DFT results

Crystal, Symmetry, measured, Functional, Average volume per atom [Å³ per atom]
HgGe2Bi2, "I41/amd, No. 141", -, r2SCAN+rVV10, 32.2
Ta2MoO7, Pnna, -, r2SCAN+U+rVV10, 11.8
C16TeS2, "P1, No. 1", -, r2SCAN+rVV10, 12.8
RbK2LiGe2Si2, "Pmmn, No. 59", -, DFT-r2SCAN, 30.3
Ba2C3, "C2/m, No. 12", -, DFT-r2SCAN, 20.8
copper(I) selenide (Cu2Se), "C2/m, No. 12", Cu2Se (F-43m): volume 16.60 Å³/atom (diffraction), r2SCAN+rVV10, 16.4
Fe3IrCd, "C2/m, No. 12", -, DFT-r2SCAN, 14.6
GeSiS, C2/c, -, r2SCAN+rVV10, 22.4
Li3Mn9O16, "C2, No. 5", -, r2SCAN+U, 10.3
Th2CoC2, I4/mmm, -, DFT-r2SCAN, 17.6
Hf5MnSn3, "P63/mcm, No. 193", -, DFT-r2SCAN, 20.5
TiP3N6, "C2/c, No. 15", -, r2SCAN+rVV10, 10.5
MoGeBi, "P-4m2, No. 115", -, r2SCAN+rVV10, 21.3
SrV3NSe4, Pmmn, -, r2SCAN+rVV10, 19.8
Ti2Ni3Bi3, Fdd2, -, r2SCAN+rVV10, 19.9
Ga3O2N, "Cmce, No. 64", -, DFT-r2SCAN, 13.1
MgPdCu, "P21/m, No. 11", -, DFT-r2SCAN, 14.3
high-temperature cubic barium sulfate, -, "BaSO4 (Pnma): volume 14.44 Å³/atom (293 K, diffraction)", DFT-r2SCAN, 16.1
BeAl2C2, "P-3m1, No. 164", -, DFT-r2SCAN, 9.9
WRe3C4, "P-6m2, No. 187", -, DFT-r2SCAN, 10.1
Ca3Fe4Sn13, "Pm-3n, No. 223", -, DFT (LDA), 21.0
Sc2SnSe5, "P-1, No. 2", -, r2SCAN+rVV10, 24.9
FeCo3Ni3B3, "P63mc, No. 186", -, DFT-PBEsol, 8.9
BiMg3O5, Pnnm, -, r2SCAN+rVV10, 11.6